Simulation summary

1. Bi2CuSe5Sn (Cmc2_1): r2SCAN+rVV10 formation energy -0.4 eV per atom
2. BeF6Li4 (Cc): r²SCAN electron effective mass 0.79 electron masses
3. MnNi3Se6 (R3): r²SCAN bulk modulus 82 GPa
4. BaCdO2 (Pnma): r²SCAN bulk modulus 93 GPa
5. AgAl5Y6 (Cmmm): r²SCAN reflectance (450 nm) 55 %, reflectance (550 nm) 58 %, reflectance (633 nm) 59 %, reflectance (650 nm) 59 %
6. BIrNi2Y (P4/mmm): r²SCAN (remark: metallic, and in good metals electrons carry most of the heat) bulk over shear modulus 3.14, longitudinal sound speed 5.03 km/s, transverse sound speed 2.38 km/s, mean sound speed 2.67 km/s, Debye temperature 334 K, minimum lattice thermal conductivity 0.96 W/(m K)
7. Heusler AlHfRu2: r²SCAN interband ε2 (3 eV) 8.2, interband ε2 (5 eV) 15
8. KScSnF6 (P3), 119Sn Mössbauer spectrum: r²SCAN isomer shift against CaSnO3 or SnO2 (Sn) 4.03 mm/s, quadrupole splitting (Sn) 1.07 mm/s, field gradient Vzz (Sn) -12.9 ×10²¹ V/m², field gradient's asymmetry (Sn) 0.00
9. Pd3Ag2Au4 (C2/m): r²SCAN interband ε2 (0.5 eV) 52, interband ε2 (0.75 eV) 18, interband ε2 (1 eV) 16, interband ε2 (1.25 eV) 18, interband ε2 (1.5 eV) 18, interband ε2 (2 eV) 15
10. F12K6Tl (R-3): r²SCAN net spin moment (with spin-orbit coupling) 3.00 μB per formula unit
11. Sn3SbSe6 (P21/m), 119Sn Mössbauer spectrum: r2SCAN+rVV10 mean isomer shift against CaSnO3 or SnO2 2.57 mm/s
12. In6PuO12 (R-3): r²SCAN nearest neighbours (Pu–O) 2.05 Å, nearest neighbours (In–O) 2.10 Å
13. InSbV6 (Pm-3): r²SCAN electrons per atom (filled shells, Sb 5s) 1.5, band centre from the Fermi level (filled shells, Sb 5s) -11.08 eV, electrons per atom (filled shells, Sb 5p) 3.8, band centre from the Fermi level (filled shells, Sb 5p) -4.55 eV
14. As3SZr5 (P6_3/mcm): r²SCAN states at the Fermi level per eV per atom of its element (Zr 4d) 0.73, states at the Fermi level per eV per atom of its element (As 4s) 0.016, states at the Fermi level per eV per atom of its element (As 4p) 0.11, states at the Fermi level per eV per atom of its element (S 3p) 0.073
15. BaGeMg (P2_13): r²SCAN mean Bader basin volume (Ba) 32.3 Å³, mean Bader basin volume (Mg) 10.9 Å³, mean Bader basin volume (Ge) 52.7 Å³
16. FeMnSi (P-62m): r²SCAN magnetic moment 1.7 μB per atom
17. AsCuSbTe (R-3m): r2SCAN+rVV10 plasma frequency 2.94 eV, rms Fermi velocity 4.89 ×10⁵ m/s, resistivity times mean free path 28.7 ×10⁻¹⁶ Ω m², lowest plasma frequency 1.43 eV, highest plasma frequency 3.45 eV, resistivity times mean free path along best axis 20.9 ×10⁻¹⁶ Ω m²
18. ScVO2(SeO3)2 (P21/c): r²SCAN field gradient Vzz (Sc) 3.01 ×10²¹ V/m², field gradient's asymmetry (Sc) 0.31, quadrupole coupling size (Sc) 16.0 MHz, highest NQR line (Sc) 3.40 MHz, field gradient Vzz (V) -6.51 ×10²¹ V/m², field gradient's asymmetry (V) 0.76
19. RbKTeO4 (Ama2): r²SCAN r2SCAN gap without the coupling 3.49 eV
20. Sr2Ag3Sn2 (C2/m): r²SCAN interband ε2 (3 eV) 8.1, interband ε2 (5 eV) 5.3
21. Ba6NSSn2 (Fm-3m): r2SCAN+rVV10 formation energy -1.1 eV per atom
22. Sr2CuGa3Sn4 (P-4m2): r²SCAN density 6.07 g/cm³
23. La2Sc2Sb2P (I4/mmm): r2SCAN+rVV10 states at the Fermi level per eV per atom of its element (La 5d) 1.18, states at the Fermi level per eV per atom of its element (La 4f) 0.14, states at the Fermi level per eV per atom of its element (Sc 3d) 1.07, states at the Fermi level per eV per atom of its element (Sb 5s) 0.011, states at the Fermi level per eV per atom of its element (Sb 5p) 0.12, states at the Fermi level per eV per atom of its element (P 3p) 0.13
24. F8Mo2O (C2/m): r2SCAN+U+rVV10 magnetic moment 0.2 μB per atom
25. Ca2CdTeO6 (P21/c): r²SCAN calculated least direct gap 2.79 eV, calculated band gap with spin-orbit coupling 2.79 eV; vs experiment: band gap 3.9 eV (powder, diffuse reflectance)
26. Pd4Si3Sn (Pm): r²SCAN mean Bader basin volume (Pd) 17.5 Å³, mean Bader basin volume (Sn) 17.6 Å³, mean Bader basin volume (Si) 13.5 Å³
27. orthorhombic lanthanum dititanate (Cmc2_1): r²SCAN calculated least direct gap slope with log volume 3.41 eV, hydrostatic bulk modulus 132 GPa
28. ScNb3(PO4)6 (R3): r²SCAN electrons per atom (filled shells, Sc 3d) 1.1, band centre from the valence band top (filled shells, Sc 3d) -3.14 eV, electrons per atom (filled shells, Nb 4d) 2.5, band centre from the valence band top (filled shells, Nb 4d) -4.59 eV, electrons per atom (filled shells, P 3p) 1.0, band centre from the valence band top (filled shells, P 3p) -5.07 eV
29. DyNi2Ga3 (P6/mmm): r²SCAN electrons per atom (filled shells, Dy 5d) 2.1, band centre from the Fermi level (filled shells, Dy 5d) -2.86 eV, electrons per atom (filled shells, Ni 3d) 8.9, band centre from the Fermi level (filled shells, Ni 3d) -2.23 eV, electrons per atom (filled shells, Ga 4s) 1.0, band centre from the Fermi level (filled shells, Ga 4s) -7.45 eV
30. EuHfO12S3 (R3c): r²SCAN formation energy -2.1 eV per atom
31. Al5Co6W (Cmmm): r²SCAN elastic constant (C44) 139 GPa, elastic constant (C55) 148 GPa, elastic constant (C66) 82.7 GPa
32. GeRb2Se3 (C2/m): r2SCAN+rVV10 mean Bader basin volume (Rb) 29.7 Å³, mean Bader basin volume (Ge) 16.0 Å³, mean Bader basin volume (Se) 42.0 Å³